How well do first-principles methods describe (C6H16O3N2)Cl2·H2O (P1)?

Volume. Experiment gives 9.15 Å³/atom (100 K, diffraction). Calculations give 8.8 Å³/atom with r2SCAN+rVV10.